Calculated properties

* CaCl2-type calcium bromide: PET-OMATPES (a learned potential that was trained on r2SCAN), at its own relaxed structure and not DFT's E_form -2.3 eV atom⁻¹ [lab value: formation enthalpy -683 kJ/mol (298.15 K, solution calorimetry)]
* InPS4 (space group I-4): DFT-r2SCAN E_form -0.5 eV atom⁻¹
* kesterite copper zinc germanium sulfide: rVV10 E_form -0.5 eV atom⁻¹
* 6H-B Ba3NiSb2O9: r2SCAN+rVV10 E_form -2.3 eV atom⁻¹
* LiN3 (lithium azide) (space group C2/m): vdW-DF2 E_form -0.2 eV atom⁻¹ [lab value: formation enthalpy 2.6 kcal/mol (298 K)]
* Lu5Si3 (space group P63/mcm): PBE0 E_form -0.8 eV atom⁻¹
* CaC2-type lutetium dicarbide, r2SCAN-optimized structure: RPA E_form -0.2 eV atom⁻¹ [lab value: formation enthalpy -117 kJ/mol (298 K)]
* scheelite-type PbWO4 (space group I41/a): DFT-PBE E_form -1.9 eV atom⁻¹ [lab value: formation enthalpy -1121 kJ/mol (tetragonal)]
* clinopyroxene CaFeSi2O6: BLYP E_form -2.6 eV atom⁻¹ [lab value: formation enthalpy -2840 kJ/mol (298.15 K, critical compilation of experimental data)]
* CaZn2 (space group Imma): DFT-HSE06 E_form -0.3 eV atom⁻¹ [lab value: formation enthalpy -22.5 kcal/mol (298 K)]
* monoclinic lanthanum phosphate: RPBE E_form -2.8 eV atom⁻¹ [lab value: formation enthalpy -1912.5 kJ/mol (monoclinic, 298 K)]
* NiNb2O6 (space group Pbcn): DFT-PBE E_form -2.2 eV atom⁻¹
* YNiGe3 (space group Cmmm): optB86b-vdW E_form -0.6 eV atom⁻¹
* MoPt (space group Pmma): r2SCAN-L E_form -0.3 eV atom⁻¹
* KEuPSe4 (space group P2_1/m): revPBE+D3 E_form -1.0 eV atom⁻¹
* YMnO3 (yttrium manganite) (space group P6_3cm): BLYP E_form -2.8 eV atom⁻¹
* AuCu3-type LuPt3: PET-OMATPES (a learned potential that was trained on r2SCAN), at its own relaxed structure and not DFT's E_form -1.2 eV atom⁻¹
* hexagonal yttrium orthoaluminate (space group P6_3/mmc): DFT-HSE06 E_form -3.4 eV atom⁻¹ [lab value: YAlO3 (perovskite, Pnma): formation enthalpy -1813.4 kJ/mol (298 K)]
* LiCu3TiS4 (space group P-43m): optB88-vdW E_form -0.9 eV atom⁻¹
* Ni3S2 (space group R32): MS2 E_form -0.3 eV atom⁻¹ [lab value: formation enthalpy -0.412 eV/atom (298 K, H2-H2S equilibrium)]
* YAuGe (space group P63mc): r2SCAN+rVV10 E_form -0.9 eV atom⁻¹
* Mg10Si3O14(OH)4 (space group Pnn2): DFT-HSE06 E_form -2.6 eV atom⁻¹ [lab value: Mg10Si3O14(OH)4 (superhydrous B, Pnnm): formation enthalpy -9328 kJ/mol (298 K, drop-solution calorimetry)]
* Nd4InSbS9 (space group P4_32_12): HSE06+D3 E_form -1.8 eV atom⁻¹
* perovskite potassium nickel trifluoride: PBE+U E_form -2.7 eV atom⁻¹